Calculated properties

Chevrel-phase Mo3Te4 (under biaxial strain of +1.6% in the (11-20) plane) was studied in r2SCAN0, where its volume equals 26.1 Å³ per atom. Experimentally, unstrained Mo3Te4 (R-3) has a volume of 24.94 Å³/atom (293 K, diffraction).
Within DFT (PBEsol), Zr3CdC in Cmcm is found to have a density of states within about 0.2 eV of the Fermi level of 0.750 states/eV per atom.
TiFeBiSrO6 in R3, rhombohedral was studied in DFT (PBEsol) (remark: not the ground state; without LO-TO splitting), where its highest zone-center phonon frequency equals 721 cm⁻¹.
Within DFT (r2SCAN), SnSi6C3Ge4 in Cm, monoclinic (remark: doubtful: it includes the strain energy of another functional's geometry) is found to have a formation energy of 0.23 eV per atom.
NpPt in Cmcm (+2% biaxial strain in the (001) plane) was studied in DFT (r2SCAN), where its computed band gap equals 0.00 eV.
Within SevenNet-l3i5 (machine-learned potential), Sc2GeSe in Pmmm, orthorhombic is found to have a volume of 21.0 Å³ per atom.
Within GW (G0W0 from HSE06), SnCl2F in I4/mmm, tetragonal (fixed PbCl2F cell) is found to have a computed band gap of 4.07 eV.
CuAg3Br8 in R-3m, rhombohedral (at a pressure of 4 GPa) was studied in OFR2, where its volume equals 22.9 Å³ per atom.
Within hybrid DFT (HSE06), ordered Mg0.25Cd0.75O in Pmmm, orthorhombic (under biaxial strain of -1.5% in the (001) plane) is found to have a volume of 12.1 Å³ per atom.
Within DFT (r2SCAN), InGaB2As4 in Cm (at 5 GPa) is found to have a volume of 18.1 Å³ per atom.
Within rMS-RPBEl, MgZnSnAl2 in I4mm is found to have a density of states within about 0.2 eV of the Fermi level of 0.369 states/eV per atom.
Within PET-OMAD-S (machine-learned potential), AlRh2Nb in Fm-3m, cubic is found to have a lowest optical phonon at the zone centre (negative if imaginary) of 81.48 cm⁻¹.
In2Pb in Fm-3m was studied in DFT-LDA, where its lowest optical phonon at the zone centre (negative if imaginary) equals 81.87 cm⁻¹.
AlPtMnNb in F-43m, cubic was studied in OFR2, where its formation energy equals -0.41 eV per atom.
Sr5Pd in P4/mmm was studied in r2SCAN+D3(BJ)-ATM, where its volume equals 43.4 Å³ per atom.
As in Pm-3m was studied in DFT-LDA, where its density of states within about 0.2 eV of the Fermi level equals 0.422 states/eV per atom and its mean Fermi velocity equals 16.51 10⁵ m/s.
Mg2GdLi in I4/mmm was studied in HSEsol, where its volume equals 24.3 Å³ per atom.
IrAgCo4 in P4/mmm, tetragonal was studied in DFT (r2SCAN), where its formation energy equals 0.17 eV per atom.
C6H4O4 in P2_1/c, monoclinic was studied in HSE06+D3, where its volume equals 10.1 Å³ per atom.
Te2O2SeS in Pm, monoclinic (under biaxial strain of -1% in the (001) plane) was studied in HSE06+D3, where its computed smallest direct gap equals 2.545 eV and its median energy of the optical transitions equals 5.263 eV.
TiW2S5Te in Cm, monoclinic (under biaxial strain of +0.5% in the (001) plane) was studied in r2SCAN+D3(BJ), where its energy relative to the unstrained cell equals 0.284 meV/atom and its mean in-plane stress, positive in tension equals 0.565 GPa.
Within DFT (r2SCAN), CaEuFe4Si4 in Cmmm (-3% biaxial strain in the (010) plane) is found to have a computed band gap of 0.00 eV.
Lu2Sr2BaO6 in I4/mmm, tetragonal was studied in r2SCAN+D3(BJ)-ATM, where its formation energy equals -3.29 eV per atom.
Within DFT (PBEsol), Ni4CoRu2 in Imm2, orthorhombic is found to have a computed band gap of 0.00 eV.
Within PET-OMat-S (machine-learned potential), CdZn4S2Se3 in R3m is found to have a bulk modulus of 57 GPa.
MnTe in I-4m2 was studied in DFT (PBEsol), where its net magnetic moment equals 0.00 μB per atom.
Co4Ga3Pb in P4/mmm (on the lattice of Co4Ga3Ge) was studied in DFT (PBEsol), where its computed band gap equals 0.00 eV.
Within MACE-MPA-0 (machine-learned potential), Ni9Co2Fe in P4/mmm, tetragonal (at a pressure of 4 GPa) is found to have a bulk modulus of 240 GPa.
PdEu in Cmcm, orthorhombic was studied in DFT-LDA, where its net magnetic moment equals 3.44 μB per atom.
LuSi2 in I4_1/amd, tetragonal was studied in DFT (r2SCAN), where its volume equals 18.2 Å³ per atom. As measured, LuSi2 (P6/mmm) has a volume of 16.44 Å³/atom (diffraction).
C46H26Br6N8O12 in P-1, triclinic was studied in SevenNet-l3i5+D3(BJ) (machine-learned potential), where its lowest optical phonon at the zone centre (negative if imaginary) equals 11.84 cm⁻¹.
Within PET-OMAD-S (machine-learned potential), IrY4Te3 in Cmmm, orthorhombic (P2/m ordered phase) (remark: doubtful: a label or description may not fit the structure that was computed) is found to have an energy relative to the Cmmm order of 0.000 meV/atom.